| Compound | Symmetry | Case | Method | Remark | Result | observed |
|---|---|---|---|---|---|---|
| MgGa2SiAs4 | I-42m, tetragonal | - | r2SCAN meta-GGA | - | lowest optical phonon at the zone centre (negative if imaginary) 83.10 cm⁻¹ | - |
| MgScTi | P4/nmm, tetragonal | - | HISS | - | volume 21.3 Å³ per atom | - |
| VNbMoP3 | R3, rhombohedral | -0.8% biaxial strain in the (0001) plane | DFT (PBEsol) | - | theoretical band gap 0.00 eV | - |
| Cd5HgZn2S8 | P3m1, trigonal | - | r2SCAN meta-GGA | - | hole mass (harmonic mean over directions) 0.454 m_e | - |
| Ti4Pt4Sn3Si | Pmm2, orthorhombic | - | PET-OMat-S (machine-learned potential) | - | bulk modulus 143 GPa | - |
| EuAgSF | P4/nmm, tetragonal | - | PBEsol+SOC | - | density of states within about 0.2 eV of the Fermi level 1.413 states/eV per atom; largest spin moment on one atom 6.523 μB; largest orbital moment on one atom, in size 0.324 μB | - |
| GaAl4Sb5 | I-4 | - | DFT (PBEsol) | doubtful | mean electronic relative permittivity 12.85; mean lattice thermal conductivity at 300 K 31.31 W/(m K); lattice thermal conductivity across the c axis at 300 K 31.24 W/(m K); lattice thermal conductivity along the c axis at 300 K 31.44 W/(m K); mean lattice thermal conductivity at 300 K with a single isotope of each element 31.85 W/(m K); long-wavelength refractive index (mean over directions) 3.585 | - |
| Zr4NiPd | I422, tetragonal | - | r2SCAN+rVV10 | - | theoretical band gap 0.00 eV | - |
| VTiCN | R3m, rhombohedral | - | HISS | - | theoretical band gap 0.00 eV | - |
| Li2CaMgBrCl5 | P1, triclinic | - | DFT (PBEsol) | - | volume 21.8 Å³ per atom | - |
| elpasolite-type NaK2GaF6 | Fm-3m, cubic | - | DFT-LDA | - | highest zone-centre vibration of the computed cell 573.5 cm⁻¹ | - |
| W2VSi6 | C222 | - | r2SCAN meta-GGA | - | electron-phonon coupling constant λ 0.229; electrons' mean free path at 300 K 8.896 nm | - |
| SrCaSb4 | P-1, triclinic | - | HISS | doubtful: it relaxed to a cell whose proportions differ from the given one's by over 8% | volume 31.0 Å³ per atom | - |
| Ti2CSi | Pmn21 | - | rev-vdW-DF2 | - | density of states within about 0.2 eV of the Fermi level 0.364 states/eV per atom | - |
| GdZn2Al2 | I4/mmm, tetragonal | - | HSE06 hybrid DFT | - | transverse speed of sound in a polycrystal 2.961 km/s; elastic Debye temperature 367.6 K | - |
| full-Heusler FeCo2Ga | - | - | optB86b-vdW | - | net magnetic moment 1.25 μB per atom | net moment 1.26 μB/atom |
| HfNb2VC4 | P4/mmm, tetragonal | - | PET-MAD-S 1.6 (machine-learned potential) | - | shear modulus (Hill average) 172.5 GPa; Young's modulus (Hill average) 424.0 GPa; elastic constant C11 580.7 GPa; elastic constant C12 97.32 GPa; elastic constant C13 98.27 GPa; elastic constant C33 598.1 GPa | - |
| IrAlO4 | Cmmm, orthorhombic | - | HSE06 hybrid DFT | - | theoretical band gap 0.00 eV | - |
| Sr4SbBiO | I4mm, tetragonal | - | SevenNet-0 (machine-learned potential) | - | elastic constant C44 4.35 GPa; Poisson's ratio (Hill average) 0.350; longitudinal speed of sound in a polycrystal 3.010 km/s; transverse speed of sound in a polycrystal 1.447 km/s; elastic Debye temperature 152.5 K | - |
| TaZr2MoP4 | Pmm2, orthorhombic | - | r2SCAN meta-GGA | - | formation energy -1.06 eV per atom | - |
| SrMg5Pd2 | Immm | - | r2SCAN+D3(BJ) | - | formation energy -0.41 eV per atom | - |
| CuAgCl2 | P-4m2 | - | PET-OMat-S (machine-learned potential) | - | volume 23.2 Å³ per atom | - |
| tetragonal rutile vanadium dioxide | - | +1% uniaxial strain along [110] | PET-OMat-S (machine-learned potential) | without LO-TO splitting | highest zone-center phonon frequency 761 cm⁻¹ | unstrained VO2 (low-temperature phase, P21/c): highest zone-centre phonon 710 cm⁻¹ (infrared-active, E perpendicular to a_m, infrared spectroscopy) |
| Ir3PtSn8 | Pm-3m | - | MACE-MPA-0 (machine-learned potential) | - | shear modulus (Hill average) 29.16 GPa; Young's modulus (Hill average) 79.24 GPa; highest zone-centre vibration of the computed cell 150.9 cm⁻¹; energy of mixing from PtSn2 and IrSn2 in the Fm-3m structure -10.55 meV/atom; Poisson's ratio (Hill average) 0.359; longitudinal speed of sound in a polycrystal 3.508 km/s | - |